## layered LiCoO2 (R-3m, #166), (0001) biaxial strain, ε = +2%
DFT (PBE) results
remark: doubtful
static εr: 19

## β-CsCl, +1% uniaxial deformation along [110]
DFT (PBEsol) results
static εr: 6
experiment: unstrained CsCl (Pm-3m): static permittivity = 7.2 (infrared reflectivity oscillator fit)

## Ge1 O2 (I4_1/amd, #141), cell parameters taken from TiO2
DFT (PBEsol) results
static εr: 14
experiment: unstrained Ge1 O2 (P42/mnm): static permittivity = 14.5 (single crystal, in the basal plane, infrared reflectance)

## MgZnO2 (R3m)
DFT (PBEsol) results
static εr: 8